Calculated properties

Boltzmann equation in r²SCAN+rVV10 run on LuHfPO2 in P3m1, temperature: 300 finished: average lattice thermal conductivity at 300 K (r2SCAN+rVV10) = 12.1 W/m·K, minimum principal component of κph(300 K) from the BTE at the r²SCAN level = 11.58 W/m·K, κL anisotropy (max/min) at 300 K from the r²SCAN phonon BTE = 1.06, mean fractional phonon linewidth at T = 300 K from r²SCAN Boltzmann transport calculations = 1.46 %, r2SCAN BTE coherent share of κ_lat at 300 K = 1.16 %
Boltzmann equation in r²SCAN+rVV10 run on HfOS in P2_13, #198, temperature: 300 finished: average lattice thermal conductivity at 300 K (r2SCAN+rVV10) = 9.6 W/m·K, minimum principal component of κph(300 K) from the BTE at the r²SCAN level = 9.63 W/m·K, κL anisotropy (max/min) at 300 K from the r²SCAN phonon BTE = 1.00, mean fractional phonon linewidth at T = 300 K from r²SCAN Boltzmann transport calculations = 0.71 %, r2SCAN BTE coherent share of κ_lat at 300 K = 1.22 %
Boltzmann equation in r²SCAN+rVV10 run on zinc-blende CdTe in F-43m, temperature: 300 finished: average lattice thermal conductivity at 300 K (r2SCAN+rVV10) = 5.5 W/m·K, minimum principal component of κph(300 K) from the BTE at the r²SCAN level = 5.49 W/m·K, κL anisotropy (max/min) at 300 K from the r²SCAN phonon BTE = 1.00, mean fractional phonon linewidth at T = 300 K from r²SCAN Boltzmann transport calculations = 2.69 %, r2SCAN BTE coherent share of κ_lat at 300 K = 1.62 % [experimental value: thermal conductivity 5.85 W/(m K) (sphalerite, 300 K)]
Boltzmann equation in r²SCAN+rVV10 run on Zn2InNS2 in Imm2, temperature: 300 finished: average lattice thermal conductivity at 300 K (r2SCAN+rVV10) = 19.4 W/m·K, minimum principal component of κph(300 K) from the BTE at the r²SCAN level = 16.20 W/m·K, κL anisotropy (max/min) at 300 K from the r²SCAN phonon BTE = 1.50, mean fractional phonon linewidth at T = 300 K from r²SCAN Boltzmann transport calculations = 1.00 %, r2SCAN BTE coherent share of κ_lat at 300 K = 0.00 %
Boltzmann equation in r²SCAN+rVV10 run on SnZnTl2Te4 in I-42m, #121, temperature: 300 finished: average lattice thermal conductivity at 300 K (r2SCAN+rVV10) = 0.45 W/m·K, minimum principal component of κph(300 K) from the BTE at the r²SCAN level = 0.30 W/m·K, κL anisotropy (max/min) at 300 K from the r²SCAN phonon BTE = 2.53, mean fractional phonon linewidth at T = 300 K from r²SCAN Boltzmann transport calculations = 7.38 %, r2SCAN BTE coherent share of κ_lat at 300 K = 16.80 %
Boltzmann equation in r²SCAN+rVV10 run on TlCuSe4 in P212121, temperature: 300 finished: average lattice thermal conductivity at 300 K (r2SCAN+rVV10) = 0.27 W/m·K, minimum principal component of κph(300 K) from the BTE at the r²SCAN level = 0.24 W/m·K, κL anisotropy (max/min) at 300 K from the r²SCAN phonon BTE = 1.18, mean fractional phonon linewidth at T = 300 K from r²SCAN Boltzmann transport calculations = 5.44 %, r2SCAN BTE coherent share of κ_lat at 300 K = 39.62 %
Boltzmann equation in r²SCAN+rVV10 run on Ge2OsTe2 in P2_1/c, #14, temperature: 300 finished: average lattice thermal conductivity at 300 K (r2SCAN+rVV10) = 10.5 W/m·K, minimum principal component of κph(300 K) from the BTE at the r²SCAN level = 9.82 W/m·K, κL anisotropy (max/min) at 300 K from the r²SCAN phonon BTE = 1.12, mean fractional phonon linewidth at T = 300 K from r²SCAN Boltzmann transport calculations = 0.40 %, r2SCAN BTE coherent share of κ_lat at 300 K = 1.00 %
Boltzmann equation in r²SCAN+rVV10 run on Si3As4 in I-42m, #121, temperature: 300 finished: average lattice thermal conductivity at 300 K (r2SCAN+rVV10) = 20.5 W/m·K, minimum principal component of κph(300 K) from the BTE at the r²SCAN level = 19.50 W/m·K, κL anisotropy (max/min) at 300 K from the r²SCAN phonon BTE = 1.08, mean fractional phonon linewidth at T = 300 K from r²SCAN Boltzmann transport calculations = 0.38 %, r2SCAN BTE coherent share of κ_lat at 300 K = 0.27 %
Boltzmann equation in r²SCAN+rVV10 run on wurtzite AlSb, temperature: 300 finished: average lattice thermal conductivity at 300 K (r2SCAN+rVV10) = 45.3 W/m·K, minimum principal component of κph(300 K) from the BTE at the r²SCAN level = 43.93 W/m·K, κL anisotropy (max/min) at 300 K from the r²SCAN phonon BTE = 1.05, mean fractional phonon linewidth at T = 300 K from r²SCAN Boltzmann transport calculations = 0.20 %, r2SCAN BTE coherent share of κ_lat at 300 K = 0.04 % [experimental value: AlSb (F-43m): thermal conductivity 56 W/(m K) (300 K)]
Boltzmann equation in r²SCAN+rVV10 run on Be5Te4Se in Imm2, #44, temperature: 300 finished: average lattice thermal conductivity at 300 K (r2SCAN+rVV10) = 40.4 W/m·K, minimum principal component of κph(300 K) from the BTE at the r²SCAN level = 32.81 W/m·K, κL anisotropy (max/min) at 300 K from the r²SCAN phonon BTE = 1.54, mean fractional phonon linewidth at T = 300 K from r²SCAN Boltzmann transport calculations = 0.27 %, r2SCAN BTE coherent share of κ_lat at 300 K = 0.50 %
Boltzmann equation in r²SCAN+rVV10 run on Be2SeS in P-4m2, #115, temperature: 300 finished: average lattice thermal conductivity at 300 K (r2SCAN+rVV10) = 80.7 W/m·K, minimum principal component of κph(300 K) from the BTE at the r²SCAN level = 64.47 W/m·K, κL anisotropy (max/min) at 300 K from the r²SCAN phonon BTE = 1.38, mean fractional phonon linewidth at T = 300 K from r²SCAN Boltzmann transport calculations = 0.26 %, r2SCAN BTE coherent share of κ_lat at 300 K = 0.08 %
Boltzmann equation in r²SCAN+rVV10 run on CoZn2S3 in I-4m2, #119, temperature: 300 (remark: without scattering by spins) finished: average lattice thermal conductivity at 300 K (r2SCAN+rVV10) = 34.2 W/m·K, minimum principal component of κph(300 K) from the BTE at the r²SCAN level = 28.81 W/m·K, κL anisotropy (max/min) at 300 K from the r²SCAN phonon BTE = 1.28
Boltzmann equation in r²SCAN+rVV10 run on hexagonal CdSe, temperature: 300 finished: average lattice thermal conductivity at 300 K (r2SCAN+rVV10) = 5.2 W/m·K, minimum principal component of κph(300 K) from the BTE at the r²SCAN level = 5.04 W/m·K, κL anisotropy (max/min) at 300 K from the r²SCAN phonon BTE = 1.10, mean fractional phonon linewidth at T = 300 K from r²SCAN Boltzmann transport calculations = 2.72 %, r2SCAN BTE coherent share of κ_lat at 300 K = 1.20 % [experimental value: thermal conductivity 6.2 W/(m K) (wurtzite, single crystal)]
Boltzmann equation in r²SCAN+rVV10 run on Bi3TlTe2I6 in C2, #5, temperature: 300 finished: average lattice thermal conductivity at 300 K (r2SCAN+rVV10) = 0.21 W/m·K, minimum principal component of κph(300 K) from the BTE at the r²SCAN level = 0.15 W/m·K, κL anisotropy (max/min) at 300 K from the r²SCAN phonon BTE = 1.92, mean fractional phonon linewidth at T = 300 K from r²SCAN Boltzmann transport calculations = 4.80 %, r2SCAN BTE coherent share of κ_lat at 300 K = 42.00 %
Boltzmann equation in r²SCAN+rVV10 run on ZnBe2Te3 in P3m1, temperature: 300 finished: average lattice thermal conductivity at 300 K (r2SCAN+rVV10) = 23.3 W/m·K, minimum principal component of κph(300 K) from the BTE at the r²SCAN level = 17.36 W/m·K, κL anisotropy (max/min) at 300 K from the r²SCAN phonon BTE = 1.51, mean fractional phonon linewidth at T = 300 K from r²SCAN Boltzmann transport calculations = 0.53 %, r2SCAN BTE coherent share of κ_lat at 300 K = 0.33 %
Boltzmann equation in r²SCAN+rVV10 run on 2H-WS2 in P63/mmc, temperature: 300 finished: average lattice thermal conductivity at 300 K (r2SCAN+rVV10) = 130.1 W/m·K, minimum principal component of κph(300 K) from the BTE at the r²SCAN level = 1.91 W/m·K, κL anisotropy (max/min) at 300 K from the r²SCAN phonon BTE = 101.68, mean fractional phonon linewidth at T = 300 K from r²SCAN Boltzmann transport calculations = 0.15 %, r2SCAN BTE coherent share of κ_lat at 300 K = 0.03 % [experimental value: thermal conductivity 53 W/(m K) (bilayer)]
Boltzmann equation in r²SCAN+rVV10 run on VS in P6_3/mmc, #194, temperature: 300 (remark: without scattering by spins) finished: average lattice thermal conductivity at 300 K (r2SCAN+rVV10) = 25.4 W/m·K, minimum principal component of κph(300 K) from the BTE at the r²SCAN level = 23.13 W/m·K, κL anisotropy (max/min) at 300 K from the r²SCAN phonon BTE = 1.29
Boltzmann equation in r²SCAN+rVV10 run on Ga2InP3 in Imm2, #44, temperature: 300 finished: average lattice thermal conductivity at 300 K (r2SCAN+rVV10) = 49.4 W/m·K, minimum principal component of κph(300 K) from the BTE at the r²SCAN level = 45.75 W/m·K, κL anisotropy (max/min) at 300 K from the r²SCAN phonon BTE = 1.21, mean fractional phonon linewidth at T = 300 K from r²SCAN Boltzmann transport calculations = 0.32 %, r2SCAN BTE coherent share of κ_lat at 300 K = 0.14 %
Boltzmann equation in r²SCAN+rVV10 run on SnHgTl2Te4 in I-42m, #121, temperature: 300 finished: average lattice thermal conductivity at 300 K (r2SCAN+rVV10) = 0.30 W/m·K, minimum principal component of κph(300 K) from the BTE at the r²SCAN level = 0.24 W/m·K, κL anisotropy (max/min) at 300 K from the r²SCAN phonon BTE = 1.82, mean fractional phonon linewidth at T = 300 K from r²SCAN Boltzmann transport calculations = 7.89 %, r2SCAN BTE coherent share of κ_lat at 300 K = 22.52 %
Boltzmann equation in r²SCAN+rVV10 run on ZrPbTl3Te4I in P4_1, #76, temperature: 300 finished: average lattice thermal conductivity at 300 K (r2SCAN+rVV10) = 0.41 W/m·K, minimum principal component of κph(300 K) from the BTE at the r²SCAN level = 0.38 W/m·K, κL anisotropy (max/min) at 300 K from the r²SCAN phonon BTE = 1.17, mean fractional phonon linewidth at T = 300 K from r²SCAN Boltzmann transport calculations = 6.89 %, r2SCAN BTE coherent share of κ_lat at 300 K = 42.19 %
Boltzmann equation in r²SCAN+rVV10 run on Hg3Mg3Rb4Te8 in I222, #23, temperature: 300 finished: average lattice thermal conductivity at 300 K (r2SCAN+rVV10) = 0.29 W/m·K, minimum principal component of κph(300 K) from the BTE at the r²SCAN level = 0.24 W/m·K, κL anisotropy (max/min) at 300 K from the r²SCAN phonon BTE = 1.40, mean fractional phonon linewidth at T = 300 K from r²SCAN Boltzmann transport calculations = 7.67 %, r2SCAN BTE coherent share of κ_lat at 300 K = 37.59 %
Boltzmann equation in r²SCAN+rVV10 run on Be5PoTe4 in I-4m2, #119, temperature: 300 finished: average lattice thermal conductivity at 300 K (r2SCAN+rVV10) = 39.8 W/m·K, minimum principal component of κph(300 K) from the BTE at the r²SCAN level = 22.40 W/m·K, κL anisotropy (max/min) at 300 K from the r²SCAN phonon BTE = 2.16, mean fractional phonon linewidth at T = 300 K from r²SCAN Boltzmann transport calculations = 0.26 %, r2SCAN BTE coherent share of κ_lat at 300 K = 0.35 %